Computed values

DFT-PBEsol gives orthorhombic MoRuSiGe (Pmm2) a density of states within about 0.4 eV of the Fermi level of 0.687 states/eV per atom. rigid-ion Morse (force field) gives Mg2TiO4 (P-3m1) a volume of 12 Å³/atom. HSE06@PBE gives hexagonal GaNbC₂ (P6₃mc) a calculated smallest direct gap of 1.380 eV. rev-vdW-DF2 predicts that PbSb2O6 (P-31m) (+2.4% biaxial strain in the (10-10) plane, other dimensions held) has a hole mass (harmonic mean over directions) of 0.725 m_e, an energy relative to the unstrained cell of 10.31 meV/atom and a mean in-plane stress, positive in tension of 4.122 GPa. PBE+D3 gives Cs2Pb2Cl3Br3 (P-4m2) (at 1 GPa) a hole mass (harmonic mean over directions) of 0.124 m_e. PET-OMAD-S (machine-learned potential) gives WC-type WN a bulk modulus of 361 GPa. Measurements on it find a bulk modulus of 383 GPa. SevenNet-l3i5 (machine-learned potential) gives trigonal HfZrVN₃ (P3m1) an elastic constant C44 of 113.3 GPa, a Poisson's ratio (Hill average) of 0.316, a longitudinal speed of sound in a polycrystal of 6.183 km/s, a transverse speed of sound in a polycrystal of 3.206 km/s and an elastic Debye temperature of 481.8 K. DFT-PBEsol gives ScGaAl2N4 (P-42m) (+1.6% biaxial strain in the (001) plane, other dimensions held) a static permittivity of 11. PET-OMat-S (machine-learned potential) gives orthorhombic Cr₂ZrTiN₄ (Pmm2) an energy of formation of -1.1 eV/atom. DFT-PBE gives Cu3Sn (Pmmn) (-1.6% biaxial strain in the (001) plane) a density of states within about 0.2 eV of the Fermi level of 0.276 states/eV per atom, an energy relative to the unstrained cell of 3.162 meV/atom and a mean in-plane stress, positive in tension of -2.271 GPa. GFN1-xTB (tight binding) gives h-BN (P63/mmc) (-0.8% uniaxial strain along [11-20]) a volume of 9 Å³/atom. As measured, unstrained BN (P63/mmc) has a volume of 9.04 Å³/atom (diffraction). PET-OMAD-S (machine-learned potential) predicts that rhombohedral YSc₂In₂N₅ (R3m) (remark: without LO-TO splitting) has a top optical phonon of 617 cm-1. PBE+U gives monoclinic CuCrO₃ (Cc) a largest spin moment on one atom of 2.950 μB. PBE+D3 predicts that tetragonal BaSnO₂ (P4mm) (biaxial ε_∥ = -0.75%, (001) plane) has an energy relative to the unstrained cell of 0.480 meV/atom and a mean in-plane stress, positive in tension of -0.564 GPa. DFT-PBEsol gives rhombohedral Sc₂In₂GaN₅ (R3m) a mean electron mass of 0.35 m_e. DFT (LDA) gives beta-Li₃N (P6₃/mmc) a lattice constant a of 3.458 Å, a lattice constant c of 6.160 Å, a density of 1.813 g/cm³, a mean distance to the nearest neighbour of 2.007 Å, a shortest distance from Li to its first shell of neighbours of 1.996 Å and a longest distance from Li to its first shell of neighbours of 2.261 Å. As measured, it has a = 3.552, c = 6.311 Å (powder, 293 K). As measured, Li3N (P6/mmm) has a density of 1.28 g/cm³. PET-OMat-S (machine-learned potential) predicts that trigonal CdGeN₂ (P3m1) has a lowest optical phonon at the zone centre (negative if imaginary) of 88.52 cm⁻¹. DFT-PBEsol gives rhombohedral ordered Hg₀.₂Zn₀.₈S (R3m) (remark: without LO-TO splitting) a top optical phonon of 339 cm-1. DFT-PBE gives cubic TiSi₃Ge₄ (P4̄3m) a lowest optical phonon at the zone centre (negative if imaginary) of 74.46 cm⁻¹. SevenNet-0 (machine-learned potential) gives trigonal PbHf₂SiO₈ (P3m1) (remark: without LO-TO splitting) a top optical phonon of 1024 cm-1. HSE06@PBE predicts that rhombohedral MgZnSn₂O₆ (R3) ((0001)-plane biaxial strain: +2.4%, cell clamped out of plane) has a calculated smallest direct gap of 3.530 eV. DFT-PBEsol gives cubic LiPdIn₂ (Fm3̄m) an energy of formation of -0.5 eV/atom. DFT (r2SCAN) gives rocksalt KCl a volume of 31 Å³/atom. In experiments on it, the volume is 30.94 Å³/atom (diffraction). DFT (r2SCAN) gives Ni8SiGe3 (P-6m2) a density of states within about 0.4 eV of the Fermi level of 0.513 states/eV per atom. DFT (r2SCAN) predicts that monoclinic LaYTaNbO₈ (P2) has a mean electron mass of 3.00 m_e. PET-OMat-S (machine-learned potential) gives rhombohedral WSiC₂ (R3m) a bulk modulus of 216 GPa. HSE06@PBE predicts that MgZn5O6 (P3m1) (+1% biaxial strain in the (0001) plane) has a calculated band gap of 2.8 eV. DFT-PBEsol gives monoclinic Ta₂MoReS₈ (Cm) (biaxial ε_∥ = +2.4%, (100) plane) a calculated band gap of 0.0 eV. r2SCAN+rVV10 gives inverse Heusler Mn₂CoGe a density of states within about 0.2 eV of the Fermi level of 0.940 states/eV per atom, a mean Fermi velocity of 2.842 10⁵ m/s, a spin polarisation near the Fermi level of -55.88 % and a largest spin moment on one atom of 3.350 μB. DFT-PBE predicts that Y2Sc3InN6 (Cm) has a lattice constant a of 14.45 Å, a lattice constant b of 3.315 Å, a lattice constant c of 6.626 Å, a density of 5.497 g/cm³, a mean distance to the nearest neighbour of 2.289 Å and a β of the conventional cell of 103.2 °. rev-vdW-DF2 predicts that rhombohedral Al₄C₂Ge (R3m) has a lattice constant a of 3.224 Å, a lattice constant c of 33.93 Å, a density of 3.337 g/cm³ and a mean distance to the nearest neighbour of 2.137 Å. DFT (r2SCAN) gives NbCo2Ni (P4/mmm) a density of states within about 0.2 eV of the Fermi level of 1.176 states/eV per atom, a mean Fermi velocity of 2.712 10⁵ m/s, a spin polarisation near the Fermi level of -55.37 % and a largest spin moment on one atom of 1.854 μB.